Comparing methods with experiment: volume

### C6H6N2O4S (P21)
| source | value | notes |
|---|---|---|
| r2SCAN+rVV10 | 10.08 Å³/atom | calculated |
| lab | 10.79 Å³/atom | 273 K, diffraction |

### MgAgSb (I-4c2)
| source | value | notes |
|---|---|---|
| r2SCANh | 22.33 Å³/atom | calculated |
| r2SCAN+rVV10 | 22.1 Å³/atom | calculated |
| DFT-r2SCAN | 22.41 Å³/atom | calculated |
| lab | 22.27 Å³/atom | diffraction |

### hexagonal CrSi2
| source | value | notes |
|---|---|---|
| DFT (LDA) | 11.35 Å³/atom | calculated |
| BLYP | 12.44 Å³/atom | calculated |
| PBE0 | 11.41 Å³/atom | calculated |
| DFT-PBEsol | 11.59 Å³/atom | calculated |
| DFT-PBE | 11.88 Å³/atom | calculated |
| DFT-r2SCAN | 11.58 Å³/atom | calculated |
| DFT-HSE06 | 11.44 Å³/atom | calculated |
| PET-OMAD-S (machine-learned potential) | 11.6 Å³/atom | calculated |
| lab | 12.02 Å³/atom | diffraction |

### PbAs2S4 (Pnma)
| source | value | notes |
|---|---|---|
| DFT-PBE | 23.55 Å³/atom | calculated |
| PET-MAD-S 1.6 (machine-learned potential) | 23.86 Å³/atom | calculated |
| PET-OMat-S (machine-learned potential) | 23.84 Å³/atom | calculated |
| lab | 23.16 Å³/atom | diffraction |

### NaHg2 (P6/mmm)
| source | value | notes |
|---|---|---|
| DFT-PBE | 25.8 Å³/atom | calculated |
| LAK | 29.81 Å³/atom | calculated |
| DFT (LDA) | 21.98 Å³/atom | calculated |
| DFT-r2SCAN | 24.29 Å³/atom | calculated |
| CHGNet 0.3.0 (machine-learned potential) | 26.46 Å³/atom | calculated |
| rVV10 | 25.47 Å³/atom | calculated |
| PET-OMAD-S (machine-learned potential) | 23.25 Å³/atom | calculated |
| DFT-PBEsol | 23.35 Å³/atom | calculated |
| lab | 23.58 Å³/atom | diffraction |

### C6H17Ag2N3O5S2 (P21)
| source | value | notes |
|---|---|---|
| r2SCAN+rVV10 | 9.48 Å³/atom | calculated |
| lab | 9.75 Å³/atom | 173 K, diffraction |

### C6H8Br2Cl4N4Pd (C2/c)
| source | value | notes |
|---|---|---|
| r2SCAN+rVV10 | 14.85 Å³/atom | calculated |
| lab | 15.63 Å³/atom | 295 K, diffraction |

### Sr3MgPtO6 (R-3c)
| source | value | notes |
|---|---|---|
| PET-MAD-S 1.6 (machine-learned potential) | 13.55 Å³/atom | calculated |
| DFT-PBE | 13.95 Å³/atom | calculated |
| DFT (LDA) | 12.98 Å³/atom | calculated |
| DFT-r2SCAN | 13.54 Å³/atom | calculated |
| MACE-MPA-0 (machine-learned potential) | 13.96 Å³/atom | calculated |
| PET-OMat-S (machine-learned potential) | 13.95 Å³/atom | calculated |
| lab | 13.56 Å³/atom | 293 K, diffraction |

### Sc5Sn3 (P63/mcm)
| source | value | notes |
|---|---|---|
| DFT-PBE | 23.58 Å³/atom | calculated |
| DFT-PBEsol | 22.66 Å³/atom | calculated |
| rev-vdW-DF2 | 23.04 Å³/atom | calculated |
| DFT-HSE06 | 23.3 Å³/atom | calculated |
| DFT-r2SCAN | 23.41 Å³/atom | calculated |
| revPBE+D3 | 22.32 Å³/atom | calculated |
| DFT (LDA) | 21.93 Å³/atom | calculated |
| PBE0 | 23.23 Å³/atom | calculated |
| lab | 22.85 Å³/atom | diffraction |

### SO2 (Aea2)
| source | value | notes |
|---|---|---|
| DFT-r2SCAN | 18.38 Å³/atom | calculated |
| DFT (LDA) | 13.88 Å³/atom | calculated |
| rev-vdW-DF2 | 17.27 Å³/atom | calculated |
| PET-MAD-S 1.6+D3(BJ) (machine-learned potential) | 17.57 Å³/atom | calculated |
| MACE-MPA-0+D3(BJ) (machine-learned potential) | 19.44 Å³/atom | calculated |
| r2SCAN+U+rVV10 | 16.96 Å³/atom | calculated |
| r2SCAN+D4 | 17.44 Å³/atom | calculated |
| r2SCAN+rVV10 | 16.96 Å³/atom | calculated |
| lab | 18.45 Å³/atom | 143 K, diffraction |

### spinel Mn2TiO4 (Fd-3m)
| source | value | notes |
|---|---|---|
| r2SCAN+U | 11.6 Å³/atom | calculated |
| lab | 11.67 Å³/atom | diffraction |

### CsCl-type LiHg
| source | value | notes |
|---|---|---|
| PET-MAD-S 1.6 (machine-learned potential) | 17.92 Å³/atom | calculated |
| rVV10 | 19.05 Å³/atom | calculated |
| DFT-r2SCAN | 17.93 Å³/atom | calculated |
| PW91 | 17.43 Å³/atom | calculated |
| DFT (LDA) | 16.54 Å³/atom | calculated |
| DFT-PBE | 18.57 Å³/atom | calculated |
| DFT-PBEsol | 17.3 Å³/atom | calculated |
| PET-OMAD-S (machine-learned potential) | 17.2 Å³/atom | calculated |
| lab | 17.76 Å³/atom | diffraction |

### Cu2Fe2Ge4O13 (P21/m)
| source | value | notes |
|---|---|---|
| r2SCAN+U | 11.96 Å³/atom | calculated |
| lab | 11.83 Å³/atom | 200 K, diffraction |
| lab | 11.75 Å³/atom | 170 K, diffraction |
| lab | 11.85 Å³/atom | 298 K, diffraction |
| lab | 11.85 Å³/atom | 320 K, diffraction |

### Cu2(OH)3Cl (P21/c)
| source | value | notes |
|---|---|---|
| r2SCAN+U | 10.49 Å³/atom | calculated |
| DFT-r2SCAN | 10.48 Å³/atom | calculated |
| lab | 10.53 Å³/atom | 294 K, diffraction |
| lab | 10.45 Å³/atom | diffraction |

### vanthoffite Na6Mg(SO4)4
| source | value | notes |
|---|---|---|
| DFT-r2SCAN | 12.33 Å³/atom | calculated |
| r2SCAN+rVV10 | 12.01 Å³/atom | calculated |
| lab | 12.57 Å³/atom | diffraction |

### (H3O)BF4 (P-1)
| source | value | notes |
|---|---|---|
| PET-OMAD-S+D3(BJ) (machine-learned potential) | 9.513 Å³/atom | calculated |
| r2SCAN+rVV10 | 8.58 Å³/atom | calculated |
| HSE06+D3(BJ) | 9.711 Å³/atom | calculated |
| r2SCAN+D4 | 8.848 Å³/atom | calculated |
| lab | 9.84 Å³/atom | diffraction |